Simulation summary

| formula | space group | case | measured | functional | remark | computed lowest direct bandgap [eV] |
|---|---|---|---|---|---|---|
| CsPbBrCl2 | P4/mmm | -3% biaxial strain in the (100) plane | unstrained CsPbBrCl2 (alloy, Pnma): band gap = 2.88 eV | GW (G0W0 from PBE) | - | 2.665 |
| SnGeN2 | Ima2 | +3% biaxial strain in the (010) plane | - | PBE0@PBE | - | 2.966 |
| WHfO$_5$ | #31 | -1% uniaxial strain along [100] | - | HSE06@PBE | - | 2.555 |
| ideal beta-cristobalite GeO2 | Fd-3m | - | GeO2 (rutile, P42/mnm): optical gap = 5.35 eV (direct-allowed transition) | DFT-HSE06 | - | 4.811 |
| Sn$_2$CdPbS$_4$ | #12 | -2.25% biaxial strain in the (100) plane | - | HSE06@PBE | - | 0.906 |
| Mo$_3$S$_5$Se | - | nanosheet | - | DFT-HSE06 | - | 2.314 |
| Al$_2$TeSe | - | nanosheet | - | DFT-PBEsol | - | 1.877 |
| Ga3PAs2 | Imm2 | -2.25% uniaxial strain along [001] | - | GW (G0W0 from PBEsol) | - | 1.327 |
| Ga$_4$Se$_3$S | #8 | - | - | DFT (LDA) | - | 0.907 |
| platinum diselenide (PtSe$_2$) | - | nanosheet | - | HSEsol | - | 2.223 |
| half-Heusler PtTiGe | - | +1.6% uniaxial strain along [001] | - | GW (G0W0 from PBE) | - | 2.082 |
| Al2InGaO6 | P-3m1 | - | - | DFT-PBEsol | - | 2.947 |
| Ga2AlAs3 | P3m1 | +3% biaxial strain in the (0001) plane, other dimensions held | - | WC | doubtful: the gap is so narrow that the bands may be crossed or inverted | 0.069 |
| rock-salt calcium sulphide | - | +2.25% shear strain between [110] and [001] | unstrained CaS (NaCl structure, Fm-3m): smallest direct gap = 5.34 eV (2 K, at X) | GW (G0W0 from PBE) | - | 5.009 |
| Sr2ZrHfO6 | I4/m | - | - | HSE06@PBE | - | 5.849 |
| Mg$_2$PbSeTe$_2$ | #44 | - | - | PW91 | - | 1.694 |
| scandium(III) chloride (ScCl$_3$) | - | nanosheet | - | DFT-HSE06 | - | 5.543 |
| frankdicksonite (barium fluoride) | - | -0.8% uniaxial strain along [111] | unstrained BaF2 (Fm-3m): smallest direct gap = 11.0 eV (far-UV reflectance) | PBEsol0 | - | 9.376 |
| TiZrSrBaO$_6$ | #25 | +1.5% biaxial strain in the (001) plane | - | DFT-PBE | - | 2.739 |
| molybdenum sulfide selenide (MoSeS) | #187 | -0.75% biaxial strain in the (0001) plane | - | DFT (LDA) | - | 1.545 |
| Mo$_2$W$_2$Se$_7$Te | #8 | +1.5% biaxial strain in the (100) plane, other dimensions held | - | optB88-vdW | - | 1.058 |
| Al$_3$As$_2$Sb | #156 | +1% biaxial strain in the (10-10) plane | - | DFT-HSE06 | - | 1.361 |
| SrBaOSe | #123 | - | - | HSE06@PBE | - | 3.248 |
| magnesium metaphosphate (MgP$_2$O$_6$) | #136 | - | - | HSEsol | - | 4.559 |